Calculated properties

hafnium beryllium boride (HfBeB) (No. 187) was studied in optB86b-vdW, where its cell volume per atom equals 11 A^3/atom.
Within r2SCAN meta-GGA, Y2NiBe2Si (Pmm2) is found to have a cell volume per atom of 17 A^3/atom.
SiS2F12 (No. 148) was studied in optB86b-vdW, where its cell volume per atom equals 13 A^3/atom.
Experiment gives CsIO3 (R3m) a volume of 20.37 Å³/atom (296 K, diffraction). Within r2SCAN meta-GGA, cesium iodate (CsIO3) (No. 108) is found to have a cell volume per atom of 21 A^3/atom.
Within r2SCANh, Ge3Te2Se (No. 156) is found to have a cell volume per atom of 27 A^3/atom.
Within r2SCAN meta-GGA, cobalt gallium boride (Co5GaB2) (No. 140) is found to have a cell volume per atom of 10 A^3/atom.
Within r2SCAN meta-GGA, cesium sodium iridium fluoride (Cs2NaIrF6) (No. 225) is found to have a cell volume per atom of 17 A^3/atom.
In the lab, ZrMo2O8 (C2/c) shows a volume of 13.00 Å³/atom (diffraction). Within r2SCAN meta-GGA, zirconium molybdate (ZrMo2O8) (No. 164) is found to have a cell volume per atom of 17 A^3/atom.
AlHfTe3 (R-3) was studied in HSE06+D3, where its cell volume per atom equals 29 A^3/atom.
Within r2SCAN+rVV10, CuAsTeSe (Pmc21) is found to have a cell volume per atom of 25 A^3/atom.
CsCl2F (No. 160) was studied in r2SCAN meta-GGA, where its cell volume per atom equals 28 A^3/atom.
Ta2Lu3NaRb4O12 (No. 17) was studied in r2SCANh, where its cell volume per atom equals 17 A^3/atom.